spinel CdIn₂Se₄ (Fd3̄m) | r²SCAN | bulk modulus K: 60 GPa
NiPt₅ (Cmmm) | r²SCAN | total magnetic moment per atom: 0.36 μB/atom
Hf₃C₂ (Fddd) | r2SCAN+rVV10 | elongation of the equilibrium crystal habit: 1.01 | equilibrium morphology flatness: 1.03 | dominant facet family's share of the equilibrium crystal shape (ECS) area: 53.4 % | weighted surface energy of the Wulff shape: 2.47 J/m² | E_form (5 nm NP): -0.638 eV per atom
Sc₃Sb (Cmcm) | r2SCAN+rVV10 (remark: the magnetic order is undecided) | total magnetic moment per atom: 0.25 μB/atom
Zn₂Ta₂O₇ (C2/m) | DD-r2SCANH with spin-orbit coupling | excess of the smallest direct bandgap over the fundamental bandgap at the DD-r2SCANH level: 0.15 eV
GdMgNi₄ (F4̄3m), (110) facet | r²SCAN | work function φ: 3.90 eV
SiB₆ (R3̄m) | r²SCAN | total magnetic moment per atom: 0.08 μB/atom
BaCu₄As₂ (R3̄m), (112̄6) facet | GGA-PBEsol | work function φ: 3.63 eV
CaSmGa (P6₃/mmc), (101̄3) facet | r²SCAN | work function φ: 3.04 eV
Sc₄N₃ (C2/m) | r²SCAN | total magnetic moment per atom: 0.00 μB/atom
argyrodite-type Ag₇TaS₆ (Pc) | r2SCANh | volume per atom: 21.5 Å^3/atom [experiment: volume = 20.77 Å³/atom (diffraction)]
YMg₆Zr (P4/mmm) | r2SCAN+rVV10 | formation enthalpy: -0.03 eV per atom
Cs₂Te₅ (C2/m) | r²SCAN | volume per atom: 43.7 Å^3/atom
ScHfSb (I4/mmm), (001) facet | the study of adsorption in HSE06 (starting from r2SCAN's structures) | energy of hydrogen adsorption with the Heyd–Scuseria–Ernzerhof (HSE06) functional: -0.114 eV
inverse Heusler Mn₂CoSi (F4̄3m), (110) facet, slab: large | RPBE | RPBE ΔE_ads(*C): 1.58 eV | RPBE ΔE_ads(*O): -0.74 eV | DFT-RPBE ΔΔE_ads(C − O): 2.324 eV
MgGa₂O₄ (P2₁/c) | r²SCAN | volume per atom: 12.5 Å^3/atom
ordered AgGaTe₀.₅Se₁.₅ (C2) | a fit to the RPA's screening (on r2SCAN's bands) | screening wave vector: 1.20 Å⁻¹
Ba3Ir(CN)3 (P63/m) | r²SCAN | ion-clamped dielectric constant (r²SCAN): 5.61
CaLaPd₂In₄ (Amm2), neutral V_La, La-rich | r²SCAN | E_form: 2.57 eV
CuAu-type NiPt, neutral V_Ni | r2SCAN with the RPA's correction | RPA-corrected nickel vacancy formation energy: 1.27 eV
Sc₃₁CrAg₃₂ (Im3̄m) | r²SCAN | theoretical density: 6.41 g/cm³ | energy relative to the most stable decomposition products: 15 meV per atom | cohesive energy per atom: 3.69 eV per atom | D(EF): 0.69 per eV per atom
GeSi7 (I213) | r²SCAN | total magnetic moment per atom: 0.00 μB/atom
Co₈Ir (I4/mmm), dilute Nb impurity | r²SCAN | solution energy of Nb: 0.10 eV | ΔH_sol(Nb) at saturation: 2.81 eV | ΔV_rel(Nb): 6.0 Å³
Hf₂Ti₃Si₄ (P4₁2₁2), (211) facet | r²SCAN | E_surf: 2.32 J/m²
Ag₃InI₆ (P2₁) | r2SCAN+rVV10 | formation enthalpy: -0.38 eV per atom
MgCd₂S₃ (Cmc2₁), gap: HSE06, wavelength: 450, thickness: 500 | r²SCAN | theoretical Kane parameter Ep for the transition across the lowest direct bandgap: 8.80 eV
CaNd₃Pt₈ (R3m) | r²SCAN | theoretical density: 14.64 g/cm³ | energy relative to the most stable decomposition products: -1 meV per atom | D(EF): 0.46 per eV per atom
Nb2Te3 (C2/m) | r2SCAN+rVV10 | surface energy for the energetically favored orientation and termination: 0.25 J/m² | work function of the most stable termination of the lowest-energy surface: 4.73 eV
In₉Sb₈N (P1) | r²SCAN | bulk modulus K: 47 GPa
BaMg₂Cl₆ (P3̄1m) | r2SCAN+rVV10 | self-trapped hole (STH) binding energy: 1.13 eV | self-trapped hole level depth: 3.02 eV
La₂Rh₄SnSb₃ (P4mm), neutral V_Sb, Sb-rich | r²SCAN | E_form: 1.89 eV
Ta3WRu (Cmcm) | r²SCAN | total magnetic moment per atom: 0.00 μB/atom